{"formula": "Zr2SiGeO8", "sg": "C2", "case": "neutral Ge-on-Zr antisite defect (GeZr) (site 2 of 2), 24-atom supercell, referenced to the pure elements", "xc": "SCAN", "remark": "doubtful: it includes the strain energy of another functional's geometry", "defect formation energy [eV]": 8.27}
{"formula": "3R-NbS2", "case": "atomically thin sheet, layer number N = 1", "xc": "rev-vdW-DF2", "mean distance to the nearest neighbour [Å]": 2.477, "height between the outermost atoms [Å]": 3.131, "lattice constant a [Å]": 3.325}
{"formula": "Cd3ZnS4", "sg": "Amm2", "xc": "SevenNet-l3i5 (machine-learned potential)", "volume [Å³ per atom]": 24.6}
{"formula": "Ga2Al3P3As2", "sg": "Cm", "case": "(010) surface, 5.9 Å film", "xc": "GGA-PBEsol", "ionization potential [eV]": 5.43}
{"formula": "tantalum niobium germanide (TaNb2Ge6)", "sg": "C222", "xc": "MACE-MPA-0 (machine-learned potential)", "bulk modulus [GPa]": 183}
{"formula": "ZrGa2 intermetallic", "sg": "Cmmm", "xc": "GGA-PBE", "energy of formation [eV per atom]": -0.58}
{"formula": "SnGeSi8C10", "sg": "P1", "xc": "PBE+D3(BJ)", "remark": "doubtful", "hole mass (harmonic mean over directions) [m_e]": 0.529}
{"formula": "TiMg intermetallic", "sg": "Pm-3m", "case": "(110) face, film 7.1 angstroms in thickness", "xc": "GGA-PBEsol", "mean distance to the nearest neighbour [Å]": 2.791, "distance between the film's outermost nuclei [Å]": 5.135, "shortest distance between two atoms [Å]": 2.678}
{"formula": "chalcopyrite LiInTe2", "sg": "I-42d", "case": "(110) surface, 9.2 Å film", "xc": "rev-vdW-DF2", "remark": "doubtful: it includes the strain energy of another functional's geometry", "surface energy [J/m²]": 0.39}
{"formula": "cesium lithium chromium oxide (CsLiCrO4)", "sg": "F-43m", "case": "(110) face, film 5.8 angstroms in thickness", "xc": "PBE0", "remark": "doubtful", "electron affinity [eV]": 1.82}
{"formula": "Cu3Sn2Bi intermetallic", "sg": "P-3m1", "case": "Pb dopant on a Bi site (PbBi), substitution level 1/6", "xc": "GGA-PBE", "lattice constant a [Å]": 4.270, "lattice constant c [Å]": 15.41, "mean distance from the doped site to its 6 nearest neighbours [Å]": 2.816, "change in volume per atom [%]": -0.081}
{"formula": "ReSTe", "sg": "F-43m", "xc": "r2SCAN+SOC", "remark": "doubtful: it includes the strain energy of another functional's geometry", "energy of formation [eV per atom]": -0.41}
{"formula": "ordered Al0.5Ga0.5N", "sg": "Pca2_1", "case": "(100) face, film 11.0 angstroms in thickness", "xc": "HSE06@PBE", "electron affinity [eV]": 3.23}
{"formula": "lead tin selenide (PbSnSe2)", "sg": "R-3m", "case": "(11-20) face, film 4.3 angstroms in thickness", "xc": "GGA-PBE", "electron affinity [eV]": 3.23}
{"formula": "Sb2Te3", "sg": "R-3m", "case": "neutral Te-on-Sb antisite defect (TeSb), Sb-rich case, periodic cell with 35 atoms", "xc": "PET-OMat-S+D3(BJ) (machine-learned potential)", "defect formation energy [eV]": 0.91}
{"formula": "MgAl4 intermetallic", "sg": "C2/m", "xc": "MEAM (force field)", "remark": "without LO-TO splitting", "top optical phonon [cm⁻¹]": 290}
{"formula": "Au", "case": "(311) face, film 6.2 angstroms in thickness", "xc": "GGA-PBEsol", "density of states within about 0.2 eV of the Fermi level [states/eV per atom]": 0.312}
{"formula": "CuAu-type NaBi", "case": "(101) face, film 14.1 angstroms in thickness", "xc": "GGA-PBE", "surface energy [J/m²]": 0.26}
{"formula": "LiScS2", "sg": "R-3m", "case": "(11-20) surface, 5.5 Å film", "xc": "optB88-vdW", "ionization potential [eV]": 4.89}
{"formula": "SnGe2N4", "sg": "P2_1/m", "xc": "GGA-PBEsol", "energy of formation [eV per atom]": 0.01}
{"formula": "gallium antimonide (GaSb)", "case": "(110) face, film 8.8 angstroms in thickness", "xc": "GGA-PBE", "ionization potential [eV]": 4.53, "experimental value": "ionisation energy 4.76 eV (single crystal, (110) face, photoelectric threshold)"}
{"formula": "YRuBi", "sg": "F-43m", "case": "(110) surface, 11.8 Å film", "xc": "GGA-PBE", "surface energy [J/m²]": 0.87}
{"formula": "Bi3SbTe6", "sg": "Pm", "case": "atomically thin sheet, N = 2 layers", "xc": "PBEsol+D3(BJ)", "ionization potential [eV]": 4.93}
{"formula": "ScAlO3 perovskite", "case": "Hf dopant on a Sc site (HfSc), substitution level 1/8", "xc": "PET-OMat-S (machine-learned potential)", "substitution energy [eV]": 0.40}
{"formula": "BaSrZr2O6", "sg": "I-42m", "xc": "SevenNet-0 (machine-learned potential)", "remark": "without LO-TO splitting", "top optical phonon [cm⁻¹]": 768}
{"formula": "W5Mo2 intermetallic", "sg": "Fmmm", "case": "(100) face, film 7.9 angstroms in thickness", "xc": "r²SCAN", "work function [eV]": 4.19}
{"formula": "Cd4Hg2SSe5", "sg": "P1", "xc": "r²SCAN", "volume [Å³ per atom]": 28.5}
{"formula": "fcc Ti", "case": "(001) face, film 10.3 angstroms in thickness", "xc": "GGA-PBE", "work function [eV]": 3.98, "experimental value": "Ti (P63/mmc): work function 4.2 eV (photoelectric emission)"}
{"formula": "InAlNSb", "sg": "P3m1", "case": "(11-20) face, film 5.8 angstroms in thickness", "xc": "r²SCAN", "electron affinity [eV]": 4.76}
{"formula": "RbSO2F", "sg": "P2_1/m", "xc": "GGA-PBEsol", "lattice constant a [Å]": 4.727, "lattice constant b [Å]": 5.928, "lattice constant c [Å]": 7.114, "density [g/cm³]": 2.931, "mean distance to the nearest neighbour [Å]": 1.832, "β of the conventional cell [°]": 106.7, "experimental value": "a = 7.175, b = 5.859, c = 4.842 Å (on the paper's own axes)"}
{"formula": "AlGa5As4Sb2", "sg": "P1", "xc": "r²SCAN", "volume [Å³ per atom]": 24.7}
{"formula": "ordered Sn0.3125Ge0.0625Si0.625", "sg": "P2", "xc": "r²SCAN", "lattice constant a [Å]": 5.786, "lattice constant b [Å]": 11.59, "lattice constant c [Å]": 5.820}